DFT results

DFT-PBE predicts that a thin (0001)-oriented layer of FeCo2 (film thickness ~12 Å, {111}-oriented with respect to the parent cubic axes, Pt in place of the outermost Co) has a work function of 5.08 eV.

DFT-PBEsol predicts that the (110) surface plane of ordered Zr0.5Ti0.5Si2 [F222] (8.6 Å slab) (remark: doubtful: it includes the strain energy of another functional's geometry) has an E_surf of 2.22 J/m².

HSE06@PBE gives an atomically thin sheet of ordered In0.5Ga0.5S [P-3m1] (2-layer-thick film) a CBM depth below vacuum of 4.04 eV.

GFN1-xTB (tight binding) predicts that NbW2ReS8 [Pmm2] (remark: doubtful: it relaxed to a cell whose proportions differ from the given one's by over 8%) has a cell volume per atom of 16.7 A^3/atom.

MACE-MPA-0 (machine-learned potential) predicts that a neutral Nb_Ta center (site 2 of 2) in TiTa2NbC4 [R3m] (relative to the pure elements, supercell of 32 atoms) has a formation energy E_f of 0.25 eV.

DFT-PBE predicts that Rb substituting for Ba in BaPtP [P213] (1 in 8) has an energy of substitution of 1.57 eV.

DFT-r2SCAN gives a Cl_O center (site 3 of 8) in Hf2TiVO8 [Pm] (1 in every 16 substituted) a net μ_spin per cell of 3 μ_B and a maximum local spin moment of 1.243 μ_B.

DFT-HSE06 gives an atomically thin sheet of HfS2 [P63mc] (2-layer-thick film) a calculated energy gap of 1.95 eV. Experiment gives HfS2 (P-3m1) a band gap of 2.06 eV (an indirect gap, at 20 K, by optical transmittance and thermoreflectance, on a single crystal).

MACE-MPA-0+D3(BJ) (machine-learned potential) predicts that an atomically thin sheet of bulk Janus 3R-MoSSe (4-layer-thick film) has a cleavage energy of 0.58 J/m².

PBE+D3(BJ) gives an atomically thin sheet of HfVS4 [P2/m] (1 monolayer) a magnetization M of 0.17 Bohr magnetons per atom.

MACE-MPA-0 (machine-learned potential) predicts that ordered Pb3Sn2Se1.5S0.5Te3 [C2] has a highest zone-center phonon frequency of the computed cell of 161.5 cm^-1 and a mixing enthalpy with respect to Imm2 Pb3Sn2Se2Te3 and Imm2 Pb3Sn2S2Te3 of -0.412 meV atom⁻¹.

LAK predicts that La2ScAlO6 [R-3] (remark: doubtful) has an electron effective mass m* of 2.63 m_0.

SevenNet-0 (machine-learned potential) gives NiAl3 [R-3m] a cell volume per atom of 14.5 A^3/atom.

MACE-MPA-0 (machine-learned potential) predicts that the (001) surface plane of Sc5N4P [I4/m] (7.1 Å slab) has an E_surf of 1.02 J/m².

DFT-r2SCAN predicts that the (100) surface plane of Li2MgZrO4 [I-4m2] (8.4 Å slab) has an ionization potential (IP) of 5.52 eV.

MACE-MPA-0+D3(BJ) (machine-learned potential) predicts that Ag2ZnSiSO3 [Pc] has a bulk modulus of 78 GPa.

DFT-PBEsol predicts that HfCd [P4/nmm] has a cell volume per atom of 20.7 A^3/atom.

DFT-r2SCAN gives the (001) surface plane of HfTa2C3 [I4/mmm] (13.5 Å slab) a mean nearest-neighbour distance of 2.196 Å, a height difference between the highest and lowest nuclei in the film of 11.39 Å and a smallest interatomic separation of 2.093 Å.

vdW-DF-cx gives the (110) surface plane of BPC2 [P2221] (5.7 Å slab) a CBM depth below vacuum of 4.60 eV.

PBE+D3(BJ) gives a neutral V_Te center (site 4 of 4) in BiSb3S2Te4 [Cm] (relative to the pure elements, supercell of 30 atoms) a formation energy E_f of 1.64 eV.

DFT-PBE predicts that the (001) surface plane of ScGe [Cmcm] (5.6 Å slab) has a work function of 3.61 eV.

DFT-r2SCAN predicts that CuAl2-type CrSb2 has a DOS near EF (about ±0.4 eV) of 0.575 states/eV per atom, a spin polarization near EF of 14.08 % and a maximum local spin moment of 2.777 μ_B. In experiments on CrSb2 (phase not stated), the ordered moment is 1.94 μB (for Cr, 4 K, neutron diffraction).

LAK predicts that a neutral Rh_Ni center in RhNiAs [P4/nmm] (24-atom host supercell) (remark: doubtful) has a DOS near EF (about ±0.4 eV) of 0.261 states/eV per atom.

DFT-PBE gives a neutral Ge-on-Si antisite (4-fold site) in Si2CGe [R3m] (under +0.5% of biaxial strain in the (0001) plane (on the ordered crystal's own axes), 28-atom cell) a DOS near EF (about ±0.4 eV) of 0.202 states/eV per atom.

DFT-PBE predicts that ordered Mg3Sb0.5PAs0.5 [C2/m] (remark: doubtful: it includes the strain energy of another functional's geometry) has a mixing enthalpy with respect to R-3m Mg6P3As and R-3m Mg6Sb3As of 1.965 meV atom⁻¹.

PET-OMat-S (machine-learned potential) predicts that zinc-blende Sn0.5Ge0.5 has a cell volume per atom of 30.0 A^3/atom.

SevenNet-0 (machine-learned potential) predicts that BaSrIn2O5 [Cm] has a G_VRH of 39.88 GPa, an E_Hill of 105.1 GPa, a highest zone-center phonon frequency of the computed cell of 594.6 cm^-1, a mixing enthalpy with respect to Ima2 Ba2In2O5 and Ima2 Sr2In2O5 of 10.27 meV atom⁻¹, a ν (Hill average) of 0.318 and an isotropic aggregate VP of 5.071 km s⁻¹.

r2SCAN+rVV10 predicts that an As_Se center (site 1 of 3) in ordered Sn0.5Ge0.5S0.25Se0.75 [Pm] (8.33% As doping) has a length of lattice vector a of 4.574 Å, a cell length b of 3.860 Å, a unit-cell parameter c of 11.13 Å, an average of the 3 shortest interatomic distances from the doping site of 2.638 Å and a lattice volume change on a per-atom basis of -1.566 %.

RPBE predicts that a thin (111)-oriented layer of Ni3Ga (approx. thickness 8 Å, Al instead of the outermost Ga) has a magnetization M of 0.21 Bohr magnetons per atom.

DFT (LDA) gives the (11-20) surface of Al2NP [P3m1] (6.9 Å film) a CBM depth below vacuum of 3.93 eV.

DFT-PBE gives CaSb2 [P21/m] a calculated energy gap of 0.00 eV. Measurements on it find a band gap of 0 eV (a metal, no gap).

DFT-PBEsol gives the (11-20) surface plane of PbZnSSe [P3m1] (3.9 Å slab) (remark: doubtful: the cells may differ in a second way, such as a distortion that only some of them made, so their differences needn't come from the stated change) an ionization potential (IP) of 5.19 eV.